First-principles data

Formula	Symmetry	System	Method	Remark	Result	experiment
rhombohedral CuSr2O2Br	R-3m	-	r2SCAN+rVV10	-	D_calc 4.43 g cm⁻³; atomization energy per atom 4.83 eV atom⁻¹	-
cubic ordered ZnSe0.0625S0.9375	I-43m	-	r2SCAN	-	magnetic moment 0.00 μ_B/atom	-
ThCr2Si2-type Co2SrSi2	-	(103) face, ISPIN = 1	r2SCAN+rVV10	-	work function Φ 3.55 eV	-
D022 Al3Ti	I4/mmm	(110) face	r2SCAN+rVV10	-	γ_surf 2.07 J m⁻²	-
Na7Lu8AgS16	R-3m	-	HSE06	-	magnetic moment 0.00 μ_B/atom	-
NaLuS2	R-3m	-	HSE06	-	volume 21.9 A^3/atom	volume = 21.69 Å³/atom (300 K, diffraction)
BaGaSiH	P3m1	-	r2SCAN	-	formation enthalpy -0.53 eV atom⁻¹	-
Sc2Au2Sn	P4/mbm	-	r2SCAN	-	bulk modulus B 105 GPa	-
Ga27GeAs26	F-43m	-	r2SCAN	-	volume 22.8 A^3/atom	-
β-Ga2O3	C2/m	point defect Si_Ga	a hydrogen-like model (on r2SCAN's band mass)	a hydrogen-like estimate	EC − ED (HSE06) 0.03 eV; HSE06-calculated depth ΔE of the deepest defect level from the closer of Ec and Ev 0.03 eV	-
trigonal GaSrSiH	P3m1	-	r2SCAN+rVV10	-	formation enthalpy -0.53 eV atom⁻¹	-
BaGaGeH	P3m1	-	r2SCAN+rVV10	-	volume 20.9 A^3/atom	-
orthorhombic OsB2	Pmmn	(100) surface	r2SCAN+rVV10	-	γ_surf 2.91 J m⁻²	-
rhombohedral AuSr2O2Br	R-3m	(10-14) face	r2SCAN+rVV10	-	γ_surf 0.61 J m⁻²	-
orthorhombic Sn2RhLa	Cmcm	-	r2SCAN+rVV10	-	magnetic moment 0.00 μ_B/atom	-
tetragonal Sn3Li	I4/mmm	(213) face	r2SCAN+rVV10	perhaps lowered by a distortion	γ_surf 0.49 J m⁻²	-
D022 Ni3Ta	I4/mmm	(111) face, ISPIN = 1	r2SCAN+rVV10	-	work function Φ 4.57 eV	-
tetragonal CrMg26O27	I4/mmm	-	r2SCAN	-	computed E_gap 1.15 eV	-
W2OsB2	Pnnm	(110) surface	r2SCAN+rVV10	-	γ_surf 3.38 J m⁻²	-
LiRhIn2	Fm-3m	-	r2SCAN	-	computed E_gap 0.00 eV	-
rhombohedral AgSr2O2Br	R-3m	-	r2SCAN+rVV10	-	shear modulus G 18 GPa; Young's modulus E 50 GPa	-
cubic ZnAu2Hf	Fm-3m	(211) face	r2SCAN+rVV10	-	work function Φ 4.33 eV	-
SrCo2Ge2	I4/mmm	-	r2SCAN+rVV10	-	D_calc 6.61 g cm⁻³; decomposition energy (negative if stable) -17 meV atom⁻¹; atomization energy per atom 4.38 eV atom⁻¹; DOS(EF) 0.29 per eV per atom	-
tetragonal Mg2YSi2	P4/mmm	-	r2SCAN	-	formation enthalpy -0.43 eV atom⁻¹	-